DFT results

## palmierite-type barium orthovanadate, at 8 GPa
DFT (r2SCAN) results
unit cell dimension a: 5.595 angstrom
unit-cell parameter c: 21.02 angstrom
mass per unit volume: 5.610 g cm⁻³
mean distance to the closest neighbouring atom: 1.906 angstrom
shortest bond length from Ba to its first coordination sphere: 2.557 angstrom
first-shell Ba bond distance (max.): 2.854 angstrom
measured: Ba3V2O8 (R-3m) at ambient pressure: density = 5.14 g/cm³; Ba3V2O8 (R-3m) at ambient pressure: a = 5.762, c = 21.287 Å (diffraction)